A tungsten substitutional on tantalum (W(Ta)) (next to 2 Nb, 8 Ta and 4 V) in monoclinic Ta3NbV intermetallic (C2/m) (8.33% W) was studied in r²SCAN, where its a-axis length equals 13.35 Å, its cell parameter along the b axis equals 4.573 Å, its lattice parameter c equals 5.628 Å, its doped-site bond distance d_avg, averaged over the 14 nearest neighbours equals 2.965 Å and its per-atom volume change ΔV/V0 equals -0.686 %. Within r²SCAN, hexagonal Mg2Ni3As (magnesium nickel arsenide) (P6_3/mmc) is found to have an a-axis length of 4.977 Å, a lattice parameter c of 7.479 Å, a crystal density of 6.202 g cm⁻³, a mean nearest-neighbor separation of 2.498 Å and a closest atom–atom distance of 2.382 Å. Within r²SCAN, tetragonal YZrSb (yttrium zirconium antimonide) (I4/mmm) is found to have an a-axis length of 4.276 Å and a lattice parameter c of 16.66 Å. Experimentally, YZrSb (I4/mmm) has a = 4.245 Å (powder X-ray diffraction). An arsenic substitutional on selenium (AsSe) (site 3 of 10) in a sheet of Hf2Sn2PtSe10 (hafnium tin platinum selenide) (10% As) was studied in r²SCAN, where its a-axis length equals 3.755 Å, its cell parameter along the b axis equals 32.16 Å, its height difference Δz between the highest and lowest atoms equals 3.767 Å, its doped-site bond distance d_avg, averaged over the 3 nearest neighbours equals 2.745 Å and its change in the in-plane area per atom equals -1.616 %.